Simulation summary

Mg2C (space group Fm-3m, No. 225); DFT-PBEsol; lowest optical phonon at the zone centre (negative if imaginary) 374.1 cm⁻¹; mean electronic relative permittivity 8.861; long-wavelength refractive index (mean over directions) 2.977; birefringence (extraordinary less ordinary index) 0.000
VSnS4 (space group P2/m, No. 10); HSEsol (remark: not the ground state); largest spin moment on one atom 1.137 μB
WGeC2 (space group P3m1, No. 156); SCAN (remark: doubtful: it includes the strain energy of another functional's geometry); energy of formation 0.64 eV per atom
Ni2AuSn (space group P4/mmm, No. 123); DFT-PBE (remark: without LO-TO splitting); top optical phonon 201 cm⁻¹
NiAgCo2 (space group P4mm, No. 99); DFT-PBE; density 9.347 g/cm³; mean distance to the nearest neighbour 2.489 Å; lattice constant a 2.640 Å; lattice constant c 7.249 Å; mean distance from the Co site to its 12 nearest neighbours 2.564 Å
MgSiN2 (space group R3m), on the lattice of MgGeN2; DFT-PBE; theoretical band gap 1.08 eV [experiment: unstrained MgSiN2 (Pna21): band gap 5.6 eV (X-ray emission and absorption)]
PbTiO3 (space group Amm2, No. 38), -1% biaxial strain in the (001) plane; DFT-PBE; lattice constant a 3.869 Å; lattice constant b 5.635 Å; lattice constant c 5.891 Å; density 7.837 g/cm³; mean distance to the nearest neighbour 1.983 Å; shortest distance from Ti to its first shell of neighbours 1.830 Å [experiment: unstrained PbTiO3 (macedonite, tetragonal perovskite, P4mm): density 7.82 g/cm³]
BiRuO3 (space group R3m, No. 160); MACE-MPA-0 (machine-learned potential) (remark: without LO-TO splitting); top optical phonon 553 cm⁻¹
Na3F2Cl (space group C2/m); DFT-PBEsol; theoretical band gap 4.87 eV
Ag5PS4 (space group Cmc21); HSEsol; theoretical smallest direct gap 1.696 eV
ordered Y3Sc0.5Al0.5N4 (space group C2/m, No. 12); DFT-PBEsol; volume 13.2 Å³ per atom
Nb2WVO8 (space group Pmmm, No. 47); PET-OMat-S (machine-learned potential) (remark: doubtful: it relaxed to a cell whose proportions differ from the given one's by over 8%); lowest optical phonon at the zone centre (negative if imaginary) -157.7 cm⁻¹
Li2SiO3 (space group Cmc21, No. 36); DFT (LDA); lattice constant a 9.254 Å; lattice constant b 5.292 Å; lattice constant c 4.612 Å; density 2.646 g/cm³; mean distance to the nearest neighbour 1.708 Å; shortest distance from Li to its first shell of neighbours 1.889 Å [experiment: a = 9.36, b = 5.395, c = 4.675 Å (diffraction, on the paper's own axes), density 2.52 g/cm³ (298 K)]
Sn2GeSiO8 (space group P2/m), +4.5% biaxial strain in the (001) plane; rigid-ion Morse (force field); energy relative to the unstrained cell 47.79 meV/atom; mean in-plane stress, positive in tension 15.53 GPa
ordered Hf0.5Zr0.5O2 (space group P21, No. 4), +3% biaxial strain in the (010) plane, other dimensions held; MACE-MPA-0 (machine-learned potential); energy relative to the unstrained cell 25.13 meV/atom; mean in-plane stress, positive in tension 7.266 GPa
ordered Ga0.25Al0.75N (space group P-43m, No. 215); DFT (LDA); lowest optical phonon at the zone centre (negative if imaginary) 245.7 cm⁻¹